Task: estimate the r2SCAN + spin-orbit coupling result for Ba2SrB6O12 (R-3c).
Answer: r2SCAN gap with the coupling 5.37 eV

Task: estimate the r2SCAN + spin-orbit coupling result for the cesium sodium actinium oxide CsNaAc2O4 (Cmcm).
Answer: r2SCAN gap with the coupling 3.31 eV

Q: What does r2SCAN + spin-orbit coupling give for LiAcNbN3 (C2/c)?
A: The r2SCAN gap with the coupling is 1.30 eV.

Q: What does r2SCAN + spin-orbit coupling give for C7H6ClFN2S (P-1)?
A: The r2SCAN gap with the coupling is 3.44 eV.

Q: What does r2SCAN + spin-orbit coupling give for Ti2Pt2InSb (I-42d)?
A: The r2SCAN gap with the coupling is 0.82 eV.

Task: estimate the r2SCAN + spin-orbit coupling result for the silver niobium molybdenum oxide AgNbMoO6 (P-31c).
Answer: r2SCAN gap with the coupling 1.11 eV

Task: estimate the r2SCAN + spin-orbit coupling result for thallium carbodiimide (P-1).
Answer: r2SCAN gap with the coupling 1.72 eV

Task: estimate the r2SCAN + spin-orbit coupling result for titanium tetrafluoride (P-1).
Answer: r2SCAN gap with the coupling 5.70 eV

Q: What does r2SCAN + spin-orbit coupling give for BiSiTe3 (R-3)?
A: The r2SCAN gap with the coupling is 0.29 eV.
Experiment gives it a band gap of 0.25 eV (infrared absorption edge).

Q: What does r2SCAN + spin-orbit coupling give for Na2Ag2CaBr6 (C2/m)?
A: The r2SCAN gap with the coupling is 3.23 eV.

Q: What does r2SCAN + spin-orbit coupling give for AlC3NS2Cl5 (P-1)?
A: The r2SCAN gap with the coupling is 0.91 eV.

Q: What does r2SCAN + spin-orbit coupling give for the lithium hafnium sulfide Li4HfS4 (C2/m)?
A: The r2SCAN gap with the coupling is 1.77 eV.

Task: estimate the r2SCAN + spin-orbit coupling result for C16H32O4 (P-1).
Answer: r2SCAN gap with the coupling 5.32 eV

Task: estimate the r2SCAN + spin-orbit coupling result for C6H5Ag2BrO5S (P21/c).
Answer: r2SCAN gap with the coupling 2.77 eV

Task: estimate the r2SCAN + spin-orbit coupling result for Ba3AsP (P21/c).
Answer: r2SCAN gap with the coupling 0.70 eV

Q: What does r2SCAN + spin-orbit coupling give for AgScP2S6 (P-31c)?
A: The r2SCAN gap with the coupling is 2.15 eV.